First-principles data

## ordered ZrSi0.5Ge0.5O4 (space group Pmmm, No. 47)
SevenNet-0 (machine-learned potential) results
volume: 11.3 Å³ per atom

## Al2InP3 (space group I-4m2, No. 119)
GGA-PBEsol results
volume: 22.0 Å³ per atom

## Ta2NbVO10 (space group Pm)
RPBE results
volume: 14.1 Å³ per atom

## Sn2CdBeP4 (space group I-4, No. 82)
GGA-PBE results
volume: 23.0 Å³ per atom

## Ni2AlAs (space group Pmc21)
MACE-MPA-0 (machine-learned potential) results
volume: 13.7 Å³ per atom

## hcp cadmium metal
SevenNet-0 (machine-learned potential) results
volume: 23.0 Å³ per atom
experimental value: volume 21.59 Å³/atom (diffraction)

## GeSi2C2Sn (space group P3m1)
GGA-PBEsol results
volume: 15.4 Å³ per atom

## NbAlAs2Br2 (space group Pm, No. 6)
PET-MAD-S 1.6+D3(BJ) (machine-learned potential) results
volume: 24.6 Å³ per atom

## ordered NaAgSe0.5Te0.5 (space group P4mm, No. 99)
GGA-PBEsol results
volume: 23.0 Å³ per atom

## ZrPtSi2 (space group Pmn21)
MACE-MPA-0 (machine-learned potential) results
volume: 15.7 Å³ per atom

## Ta3Si3C5 (space group Cm, No. 8)
RPBE results
volume: 10.9 Å³ per atom

## GeSb2Se2Te2 (space group R3m, No. 160)
rVV10 results
volume: 29.7 Å³ per atom

## Li (space group Im-3m)
PET-OMAD-S (machine-learned potential) results
volume: 20.2 Å³ per atom
experimental value: volume 21.61 Å³/atom (293 K, diffraction)

## Al2InBSb4 (space group R3m, No. 160)
SevenNet-0 (machine-learned potential) results
volume: 28.2 Å³ per atom

## SnAlY2Si2 (space group C2/m, No. 12)
PET-OMat-S (machine-learned potential) results
volume: 21.3 Å³ per atom

## yttrium orthoniobate (space group P21, No. 4)
SevenNet-0 (machine-learned potential) results
volume: 12.5 Å³ per atom
experimental value: YNbO4 (C2/c): volume 12.36 Å³/atom (diffraction)